anatase-type ZrO₂ (I4₁/amd), under biaxial strain of -3% in the (110) plane / GGA-PBEsol / volume 13.9 A^3/atom [experimental value: unstrained ZrO2 (P21/c): volume = 11.88 Å³/atom (diffraction)]
Mo₂Ru₂CP₃ (P3m1) / PET-MAD-S 1.6 (machine-learned potential) / bulk elastic modulus 226 GPa
ordered ZnS₀.₅Te₀.₅ (R3m) / PBE+D3 (remark: doubtful: the gap is so narrow that the bands may be inverted) / hole effective mass (harmonic mean over directions) 0.187 m₀
CuTlF₄ (R-3m) / GGA-PBEsol / a-axis length 4.013 Å / cell length c 16.65 Å / density ρ 7.375 g cm⁻³ / mean nearest-neighbor separation 2.099 Å